With LAK, we obtain for CdNa₂Ge₂Se₆ (space group Cc) a unit-cell edge length a of 7.678 Å, a lattice constant b of 13.417 Å, a unit-cell edge length c of 12.384 Å and a beta of 97.78 degrees. When SnPtTi (F-43m) is measured, a = 6.16 Å (diffraction). Calculations on half-Heusler SnPtTi with LAK yield a unit-cell edge length a of 6.256 Å. When W2BiSmO9 (Pnma) is measured, a = 32.38, b = 5.664, c = 3.996 Å (293 K, diffraction, on the paper's own axes). Calculations on W₂BiSmO₉ (space group Pnma) with DFT-PBEsol yield a unit-cell edge length a of 32.539 Å, a lattice constant b of 5.666 Å and a unit-cell edge length c of 3.956 Å. Experimentally, MnRbF3 (Pm-3m) has a = 4.24 Å (cubic perovskite, 300 K, X-ray diffraction). With r²SCAN0, we obtain for cubic perovskite MnRbF₃ a unit-cell edge length a of 4.213 Å. With DFT-PBEsol, we obtain for chalcopyrite AgFeSe2 (space group I-42d) a unit-cell edge length a of 5.787 Å and a unit-cell edge length c of 10.801 Å. Experimentally, ScTbO3 (Pnma) has a = 5.73, b = 7.916, c = 5.464 Å (orthorhombic perovskite, Pnma setting, powder X-ray diffraction, on the paper's own axes). With DFT (r2SCAN), we obtain for orthorhombic perovskite ScTbO₃ a unit-cell edge length a of 5.726 Å, a lattice constant b of 7.915 Å and a unit-cell edge length c of 5.434 Å. Experimentally, ScRh (Pm-3m) has a = 3.204 Å (diffraction). With DFT (r2SCAN), we obtain for B2 ScRh (space group Pm-3m) a unit-cell edge length a of 3.213 Å. Experimentally, Ga2CdS4 (I-4) has a = 5.577, c = 10.08 Å (defect chalcopyrite, 298 K). With r²SCAN-L, we obtain for defect chalcopyrite Ga₂CdS₄ a unit-cell edge length a of 5.607 Å and a unit-cell edge length c of 10.203 Å. In the lab, AlLaO3 (R-3c) shows a = 5.386, c = 13.191 Å (diffraction). Calculations on rhombohedral perovskite AlLaO₃ with DFT (r2SCAN) yield a unit-cell edge length a of 5.368 Å and a unit-cell edge length c of 13.110 Å. Experiment gives FeNaO2 (Pna21) a = 5.672, b = 7.136, c = 5.377 Å (diffraction, on the paper's own axes). With BLYP, we obtain for β-FeNaO₂ a unit-cell edge length a of 5.790 Å, a lattice constant b of 7.095 Å and a unit-cell edge length c of 5.511 Å. As measured, YPO4 (I41/amd) has a = 6.89, c = 6.04 Å (xenotime, natural mineral). With LAK, we obtain for tetragonal YPO₄ a unit-cell edge length a of 6.931 Å and a unit-cell edge length c of 6.062 Å. In experiments on Sn3CdCs2Se8 (P212121), a = 7.934, b = 12.734, c = 18.539 Å (293 K, diffraction, on the paper's own axes). With hybrid DFT (HSE06), we obtain for Sn₃CdCs₂Se₈ (space group P2₁2₁2₁) a unit-cell edge length a of 8.103 Å, a lattice constant b of 13.693 Å and a unit-cell edge length c of 18.767 Å.